DFT results

GGA-PBEsol predicts that AgCrO2 (C2/m) (+1.5% biaxial strain in the (010) plane, other dimensions held) has a maximum local spin moment of 2.658 Bohr magnetons, an energy difference ΔE with respect to the unstrained lattice of 6.022 meV per atom and an average in-plane stress (σ_xx + σ_yy)/2 (tensile > 0) of 5.760 GPa.
GFN1-xTB (tight binding) gives Ga₅AlAs₆ (R3) ((0001)-plane biaxial strain: +1.2%) a cell volume per atom of 24.1 Å³ per atom.
MACE-MPA-0 (machine-learned potential) gives TiNb₂Mo₅ (Cm) a Voigt–Reuss–Hill shear modulus of 80.14 GPa, a Young's modulus (Voigt–Reuss–Hill average) of 217.4 GPa, a Voigt-Reuss-Hill Poisson ratio ν_VRH of 0.357, a v_L (polycrystal) of 6.299 km/s, a polycrystalline shear wave velocity of 2.972 km/s and a Debye temperature derived from elastic moduli of 392.6 K.
PBE+D3(BJ) predicts that WS2 (P63/mmc) (-1.5% uniaxial strain along [1-100]) has a hole effective mass m_h* harmonically averaged over directions of 0.655 mₑ, an energy difference ΔE with respect to the unstrained lattice of 3.083 meV per atom and a σ (uniaxial, tension positive) of -3.741 GPa. When WS2 (single layer, P63/mmc) is measured, the hole mass is 0.39 m_e (monolayer, film, 300 K, parabolic fit of ARPES bands).